Task: estimate the GGA-PBEsol result for RuRh (space group P3m1) (on the lattice of RuCo).
Answer: calculated band gap 0.0 eV

Task: estimate the SCAN result for a nanosheet of In2SeS (remark: without LO-TO splitting).
Answer: highest optical phonon frequency at Γ 279 cm^-1

Task: estimate the GGA-PBE result for CdGeAs2 (space group Aem2).
Answer: energy difference ΔE with respect to the I-42d ordered configuration 28.54 meV atom⁻¹

Task: estimate the GGA-PBEsol result for MoFe2Al (space group I4/mmm) (+1.5% biaxial strain in the (001) plane).
Answer: volume 12 Å³ per atom

Q: What does GGA-PBEsol give for 2H-LiNbS2 (-1.2% uniaxial strain along [11-20])?
A: The calculated band gap is 0.7 eV.

Task: estimate the r²SCAN result for SiGe (space group I-4m2).
Answer: volume 17 Å³ per atom

Measurements on MgZnO2 (alloy, P63mc) find a band gap of 4.5 eV (film).
Task: estimate the GW (G₀W₀@PBE) result for MgZnO2 (space group P3m1) (+1.6% uniaxial strain along [0001]).
Answer: calculated min. direct gap 3.359 eV

In the lab, LuH2 (Fm-3m) shows a Debye temperature of 361 K.
Task: estimate the rev-vdW-DF2 result for fluorite-type LuH2.
Answer: elastic stiffness c44 81.49 GPa, Poisson's ratio from the Hill-averaged bulk and shear moduli 0.233, longitudinal sound speed in the polycrystalline material 4.398 km/s, transverse elastic wave velocity in the polycrystal 2.594 km/s and Debye temperature ΘD from the average sound velocity 393.8 K

Q: What does r²SCAN give for hexagonal delafossite CuScO2?
A: The elastic stiffness c33 is 394.3 GPa, the elastic stiffness c44 is 20.77 GPa, the Poisson's ratio from the Hill-averaged bulk and shear moduli is 0.352, the longitudinal sound speed in the polycrystalline material is 6.854 km/s, the transverse elastic wave velocity in the polycrystal is 3.275 km/s and the Debye temperature ΘD from the average sound velocity is 469.9 K.

Q: What does r²SCAN give for W2MoN3 (space group Imm2) (Imm2 order with 50% unlike pairs)?
A: The volume is 10 Å³ per atom.

Q: What does optB86b-vdW give for ZrTiCu2 (space group Amm2) (+1.6% biaxial strain in the (100) plane)?
A: The calculated band gap is 0.0 eV.

Q: What does GGA-PBEsol give for Ba2SnTiO6 (space group P4/mmm) (+0.5% biaxial strain in the (110) plane) (remark: doubtful)?
A: The CBM effective mass is 0.66 m0.

Task: estimate the GGA-PBEsol result for Cu2InAlO4 (space group P-3m1) (+1% biaxial strain in the (10-10) plane) (remark: without LO-TO splitting).
Answer: highest optical phonon frequency at Γ 725 cm^-1

Q: What does DFT-LDA give for IrCoNiSi6 (space group Imm2)?
A: The volume is 13 Å³ per atom.

Q: What does r²SCAN give for rock-salt VH (space group Fm-3m)?
A: The DOS within ~0.2 eV of EF is 0.765 states/eV per atom and the average vF is 2.874 10⁵ m/s.

Task: estimate the vdW-DF result for HfZrO4 (space group Pc) (-2.4% biaxial strain in the (001) plane).
Answer: calculated band gap 4.0 eV

Q: What does GGA-PBE give for MgLu2TiO6 (space group P4/mmm) (remark: doubtful: it includes the strain energy of another functional's geometry)?
A: The heat of formation is -2.8 eV atom⁻¹.

Task: estimate the HSE03 result for a nanosheet of Mo4SSeTe6.
Answer: calculated band gap 0.0 eV

Q: What does GGA-PBE give for Hf3ZrN4 (space group Cmmm) (at 3 GPa)?
A: The maximum distance from N to its first-shell neighbors is 2.300 Å and the relative volume change is -1.104 %.

Experiment gives Ni3Al (Pm-3m) at ambient pressure a saturation moment per atom of 0.0563 μB (magnetization measurement).
Q: What does r²SCAN give for gamma′-Ni3Al (space group Pm-3m) (at 8 GPa)?
A: The magnetization M is 0.2 Bohr magnetons per atom.

Q: What does MACE-MPA-0+D3(BJ) (machine-learned potential) give for Cs3Bi (space group Fm-3m) (at 2 GPa)?
A: The volume is 43 Å³ per atom.

Q: What does PBEsol0 give for Ge13Si (space group R3m) (+3% biaxial strain in the (10-10) plane, other dimensions held)?
A: The calculated band gap is 0.7 eV.

Q: What does LAK give for Sr2IrO4 (space group I4/mmm)?
A: The DOS within ~0.2 eV of EF is 0.527 states/eV per atom.

Q: What does SevenNet-l3i5 (machine-learned potential) give for BSbO4 (space group I41/amd)?
A: The arithmetic mean of the Voigt and Reuss shear moduli is 115.6 GPa, the Young's modulus (Voigt–Reuss–Hill average) is 286.3 GPa, the elastic stiffness c11 is 339.7 GPa, the elastic stiffness c12 is -6.40 GPa, the elastic stiffness c13 is 138.4 GPa and the elastic stiffness c33 is 575.0 GPa.

In experiments on unstrained NiSi (Pnma), the volume is 12.15 Å³/atom (diffraction).
Task: estimate the GGA-PBE result for B20 NiSi (space group P213) (-4.5% uniaxial strain along [111]).
Answer: volume 11 Å³ per atom

Task: estimate the PBE+U result for Na4V3MnO8 (space group P-1).
Answer: calculated Eg sampled on the k-grid (possibly larger than the full-zone gap, set to 0 when less than 0.1 eV) 1.02 eV

Task: estimate the PW91 result for Sr2AlNbO6 (space group P4/mmm) (remark: doubtful: it includes the strain energy of another functional's geometry).
Answer: heat of formation -3.0 eV atom⁻¹

Task: estimate the SevenNet-0 (machine-learned potential) result for Ca2Sc2O5 (space group Ima2).
Answer: heat of formation -3.3 eV atom⁻¹

Q: What does GGA-PBEsol give for IrCo2Ni (space group P-6m2) (on the lattice of FeCo2Ni)?
A: The mean nearest-neighbour distance is 2.410 Å and the mean Ir-site bond distance (CN = 12) is 2.498 Å.

Task: estimate the GGA-PBE result for Zn6SnSe7 (space group I4/mmm).
Answer: calculated band gap 0.0 eV

Task: estimate the GGA-PBEsol result for CrTaO4 (space group I41md) (+2% biaxial strain in the (001) plane).
Answer: volume 11 Å³ per atom

In experiments on KSrCO3F (P-6m2), a = 5.26, c = 4.696 Å.
Q: What does r²SCAN give for KSrCO3F (space group P-6m2)?
A: The ρ is 3.032 g/cm^3, the mean nearest-neighbour distance is 1.832 Å, the a is 5.252 Å, the c-axis lattice parameter is 4.716 Å and the mean Sr-site bond distance (CN = 2) is 2.358 Å.